Ce6Pd6P17 (I-43m): calculated and measured properties

Volume. In the lab it is 19.05 Å³/atom (diffraction). Calculations give 19.42 Å³/atom with DFT (r2SCAN).